## KO4Br (I41/a), Rb substituting for K, 1 in 4
DFT (PBEsol) results
substitution energy: 0.00 eV

## 1T-TiSe2
DFT-LDA results
electronic DOS in a window of about ±0.4 eV centered on the Fermi energy: 0.379 states/eV per atom

## TiNbO4 (100) (I-4m2, No. 119), 5.9 Å film
DFT (PBEsol) results
electronic DOS in a window of about ±0.2 eV centered on the Fermi energy: 0.346 states/eV per atom
spin polarization around the Fermi energy: 13.56 %
largest local magnetic moment (spin contribution): 0.065 Bohr magnetons

## PbBr2 (Pnma, No. 62), freestanding sheet, 1 layer
HSE06@PBE results
E_vac − E_CBM: 3.95 eV

## PbGeSSe (Pmn21), (100) surface, 8.0 Å film
HSE06@PBE results
calculated minimum direct band gap: 1.384 eV

## MgNiO2 (R-3m), neutral Ni vacancy, 28-atom cell, from the pure elements
DFT (PBE) results
E_f: 1.41 eV

## YInO3 (C2/m, No. 12)
SevenNet-0 (machine-learned potential) results
VRH shear modulus G: 26.53 GPa
Young's modulus E in the Hill approximation: 73.90 GPa
maximum zone-centre phonon frequency ω_max of the modelled cell: 595.1 1/cm

## Hf3TiS8 (P2/m, No. 10), V_S⁰ (site 2 of 3), 24-atom cell
rev-vdW-DF2 results
total spin magnetic moment of the cell: 1.983 Bohr magnetons
largest local magnetic moment (spin contribution): 0.638 Bohr magnetons

## Cs2O (11-20) (R-3m, No. 166), 4.3 Å film
DFT (PBE) results
calculated minimum direct band gap: 0.741 eV
experiment: bulk Cs2O (R-3m): smallest direct gap = 2.2 eV (powder, 4.2 K, optical absorption)

## Mg3Cd3Zn6Se4S8 (Cm)
DFT (PBE) results
harmonic average of the effective mass of holes over crystal directions: 0.479 m_e

## TiPtSe4 (P-3m1)
optB88-vdW results
C33: 35.14 GPa
C44: 15.31 GPa
polycrystalline Poisson's ratio ν (Hill average): 0.254

## BaCd2Sb2 (P-3m1), (11-20) surface, 9.7 Å film
DFT (PBE) results
ionization energy: 3.79 eV

## In2Al2P3As (Pm, No. 6), Si_As, 1 in 4
DFT (PBE) results
remark: doubtful: it includes the strain energy of another functional's geometry
substitution energy: 1.66 eV

## Ge2Si (Pmn21, No. 31), Ga_Ge (next to 3 Ge and 1 Si), 1 in 16
PET-OMat-S (machine-learned potential) results
substitution energy: 0.26 eV

## Cs2PdCl4 (P4/mmm)
SCAN results
remark: doubtful
calculated largest energy gap near the Fermi level: 2.060 eV

## Co3Al4 (010) (Cm, No. 8), 5.4 Å film
DFT (PBEsol) results
electronic DOS in a window of about ±0.2 eV centered on the Fermi energy: 1.150 states/eV per atom

## La2Zn (I4/mcm)
r2SCAN meta-GGA results
ρ_calc: 6.670 g/cm³
mean nearest-neighbour distance: 3.082 Å
lattice parameter a: 8.227 Å
cell parameter along the c axis: 5.049 Å
average distance from La to its 15 nearest neighbors: 3.714 Å

## wurtzite GaN (P63mc), (10-10) surface, 11.0 Å film
PBE0@PBE results
E_vac − E_CBM: 3.36 eV
experiment: electron affinity = 4.06 eV ((10-10) face, scanning tunnelling spectroscopy in vacuum)

## Mg4SnSi3N8 (P-4, No. 81), H_i⁰, 32-atom cell, from the pure elements
DFT (PBEsol) results
E_f: 2.38 eV

## CeNi2SiGe (I4mm, No. 107)
PET-OMat-S (machine-learned potential) results
remark: without LO-TO splitting
highest phonon wavenumber at q = 0 (without LO–TO splitting): 339 1/cm

## rock-salt SnAs
PBE+D3(BJ) results
polycrystalline Poisson's ratio ν (Hill average): 0.265
polycrystalline longitudinal elastic wave velocity vl: 4.261 km/s
transverse wave speed cT in a polycrystalline solid: 2.410 km/s
Debye temperature ΘD from the average sound velocity: 277.2 K
experiment: Debye temperature = 235 K (calorimetric)

## Mo3ReS7Te (P3m1, No. 156), F_i⁰, 36-atom cell, from the pure elements
r²SCAN+D3(BJ) results
E_f: -2.20 eV

## Na2ClF (110) (P4/mmm, No. 123), 10.6 Å film
DFT (PBEsol) results
surface energy: 0.08 J m⁻²

## Pb2SSe (P3m1), (11-20) surface, 10.1 Å film
DFT (PBE) results
surface energy: 0.12 J m⁻²